When ScAl2N3 (P-3m1) is calculated with PBE+D3(BJ), the volume is 11.0 Å³ per atom.
When Cd₃Y (Fm-3m) (at 4 GPa) is calculated with DFT-LDA, the computed band gap is 0.00 eV.
As measured, GaP (cubic, F-43m) at ambient pressure has a hole mass of 0.6 m_e. When GaP (R-3m) (at 12 GPa) is calculated with GGA-PBEsol, the hole mass (harmonic mean over directions) is 0.242 m_e.
We ran HSE06+D3(BJ) on a two-dimensional structure of GaSe and found that its ionization potential is 6.30 eV.
Measurements on unstrained CuSr2O2I2 (K2NiF4 type, I4/mmm) find a = 4.03 Å. We ran PBE+D3(BJ) on CuSr₂O₂I₂ (I4/mmm) ([110] axis strained uniaxially by -2.4%) and found that its lattice constant a is 3.996 Å, its lattice constant c is 19.77 Å, its density is 5.520 g/cm³, its mean distance to the nearest neighbour is 2.540 Å, its shortest distance from I to its first shell of neighbours is 3.288 Å and its longest distance from I to its first shell of neighbours is 3.422 Å.
In experiments on ZrSi (Pnma), a = 6.993, b = 3.784, c = 5.3 Å (powder, Debye-Scherrer XRD, on the paper's own axes). In experiments on unstrained ZrSi (FeB type, Pnma), the density is 5.65 g/cm³ (x-ray). When alpha-ZrSi (Pnma) (-1.5% biaxial strain in the (010) plane) is calculated with GGA-PBE, the lattice constant a is 6.912 Å, the lattice constant b is 3.848 Å, the lattice constant c is 5.242 Å, the density is 5.683 g/cm³, the mean distance to the nearest neighbour is 2.602 Å and the shortest distance from Si to its first shell of neighbours is 2.478 Å.
When Li₅PS₄Cl₂ (Amm2) ([010] axis strained uniaxially by +0.75%) is calculated with DFT-LDA, the energy relative to the unstrained cell is 0.070 meV/atom and the uniaxial stress, positive in tension is 0.295 GPa.
As measured, GeS0.25Se0.75 (alloy, Pnma) has a band gap of 1.27 eV (nanostructure, diffuse reflectance). When Ge₄SSe₃ (Pm) is calculated with TASK, the computed band gap is 1.33 eV.
We ran r²SCAN on Ir₃Ge₇ (Im-3m) ([001] axis strained uniaxially by +0.5%) and found that its density of states within about 0.4 eV of the Fermi level is 0.167 states/eV per atom, its energy relative to the unstrained cell is 0.276 meV/atom and its uniaxial stress, positive in tension is 1.224 GPa.
When FeCoPt (I4mm) (on the lattice of FeCoNi) is calculated with GGA-PBE, the computed band gap is 0.00 eV.
We ran GGA-PBEsol on W₂CaBaO₈ (I-4) and found that its formation energy is -2.65 eV per atom.
When PtTiTe₄ (P2/m) is calculated with PBE+D3(BJ), the volume is 25.5 Å³ per atom.
We ran DFT-LDA on Li₂SbNbO₆ (R-3) and found that its formation energy is -2.50 eV per atom.
When Ga₂Co₃Mn₃ (P-4m2) is calculated with PET-OMat-S (machine-learned potential), the shear modulus (Hill average) is 47.38 GPa, the Young's modulus (Hill average) is 125.6 GPa, the elastic constant C11 is 135.5 GPa, the elastic constant C12 is 107.7 GPa, the elastic constant C13 is 111.3 GPa and the elastic constant C33 is 150.2 GPa.
When Mg₂BaS₃ (Cmcm) is calculated with GGA-PBE, the computed band gap is 2.73 eV.
When TiSiC₂ (P6₃mc) (+2% biaxial (0001) strain at constant perpendicular cell length) is calculated with GGA-PBE, the energy relative to the unstrained cell is 12.46 meV/atom and the mean in-plane stress, positive in tension is 8.151 GPa.